crystal; space group; case; experimental value; functional; remark; result
Zr-Cu-In-Bi compound ZrCuInBi; P4/nmm; under biaxial strain of +2% in the (001) plane, other dimensions fixed; -; GGA-PBE; -; "electronic DOS in a window of about ±0.2 eV centered on the Fermi energy 0.480 states/eV per atom; energy difference ΔE with respect to the unstrained lattice 8.681 meV atom⁻¹"
ordered Cd₀.₂Zn₀.₈Se; I4̄m2; uniaxial strain ∥ [110]: -0.8%; -; Stillinger-Weber (force field); -; "energy difference ΔE with respect to the unstrained lattice 0.295 meV atom⁻¹; uniaxial normal stress (compression negative) -0.497 GPa"
ordered Mg₀.₆Zn₀.₄Se; I4/mmm; pressurized to 20 GPa; -; MACE-MPA-0 (machine-learned potential); -; cell volume per atom 16.6 Å³/atom
B1 InN; -; -; InN (F-43m): highest zone-centre phonon 457 cm⁻¹ (film, Raman scattering); GGA-PBE; without LO-TO splitting; ω_max(Γ) 253 cm⁻¹